Computed values

Q: What does PBE give for monoclinic W₃HfSi₃Ge (Pm, No. 6)?
A: The mean atomic volume is 15.4 Å3/atom.

Q: What does LDA give for Pd2CoNiO4 (P2/m)?
A: The magnetization M is 0.06 Bohr magnetons per atom.

Q: What does SevenNet-0 (machine-learned potential) give for rhombohedral HfZrPb₂O₆ (R3m, No. 160)?
A: The incompressibility is 121 GPa.

Q: What does PBE give for 3C-silicon carbide (F4̄3m, No. 216)?
A: The a-axis length is 4.380 angstrom, the ρ_calc is 3.170 g/cm³, the mean distance to the closest neighbouring atom is 1.896 angstrom, the shortest bond length from C to its first coordination sphere is 1.896 angstrom and the largest C–ligand distance in the first coordination shell is 1.896 angstrom.
As measured, it has a = 4.358 Å (β) and a density of 3.2 g/cm³ (cubic, 298 K).

Q: What does PBEsol give for ThC (Fm-3m) (on the lattice of ThN)?
A: The D(E) averaged from about 0.2 eV below to about 0.2 eV above E_F is 0.606 states/eV per atom, the ⟨v_F⟩ is 5.514 10⁵ m/s, the arithmetic mean of the Voigt and Reuss shear moduli is 80.49 GPa, the Young's modulus (Voigt–Reuss–Hill average) is 211.4 GPa, the elastic tensor component C11 is 319.6 GPa and the elastic tensor component C12 is 123.6 GPa.

Task: estimate the LDA result for Cu6ZnGe (P-6m2) (+1% uniaxial strain along [0001]).
Answer: D(E) averaged from about 0.2 eV below to about 0.2 eV above E_F 0.296 states/eV per atom

Task: estimate the MACE-MPA-0 (machine-learned potential) result for rhombohedral InSc₆N₇ (R3̄m, No. 166).
Answer: incompressibility 185 GPa

Task: estimate the HSE06 result for a nanosheet of Sn₃GeSSe₂Te (same cell size and shape as Pb₃GeSSe₂Te) (remark: doubtful).
Answer: electron affinity χ 3.48 eV

Task: estimate the LDA result for tetragonal NbTiBa₂O₆ (P4/mmm, No. 123).
Answer: D(E) averaged from about 0.2 eV below to about 0.2 eV above E_F 0.199 states/eV per atom

Task: estimate the GLLB-SC result for a nanosheet of lead(II) oxide (PbO) (same cell size and shape as SnO).
Answer: CBM effective mass 0.44 mₑ

Task: estimate the GFN1-xTB (tight binding) result for cubic SnSi₇ (P4̄3m, No. 215) (uniaxial strain ε = +1% along [110]).
Answer: frequency of the lowest Γ-point optical mode (negative values denote imaginary frequencies) 69.97 cm⁻¹

Q: What does PBE give for tetragonal Sc₂CdS₄ (I4̄, No. 82)?
A: The incompressibility is 23 GPa.

Task: estimate the PBE result for zinc-blende ZnSe (F-43m) (+1% biaxial strain in the (001) plane) (remark: without LO-TO splitting).
Answer: highest-frequency Γ mode without LO–TO splitting 193 cm⁻¹
Measurements on unstrained ZnSe (zincblende, F-43m) find a highest zone-centre phonon of 207 cm⁻¹ (Raman scattering).

Q: What does MACE-MPA-0 (machine-learned potential) give for Sn2GeSi5 (Cm)?
A: The frequency of the lowest Γ-point optical mode (negative values denote imaginary frequencies) is 63.15 cm⁻¹.

Q: What does PET-OMAD-S (machine-learned potential) give for hexagonal Sn₂CS (P6₃/mmc, No. 194)?
A: The elastic tensor component C44 is 48.41 GPa, the Poisson's ratio (Voigt–Reuss–Hill average) is 0.266, the longitudinal sound velocity v_l (polycrystalline) is 4.904 km s⁻¹, the aggregate shear-wave velocity V_S is 2.768 km s⁻¹ and the Debye temperature derived from elastic moduli is 351.9 K.

Q: What does LDA give for rhombohedral nickel monoaluminide (NiAl) (R3̄m, No. 166) (remark: doubtful: it includes the strain energy of another functional's geometry)?
A: The energy relative to the P213 phase is 239.2 meV/atom.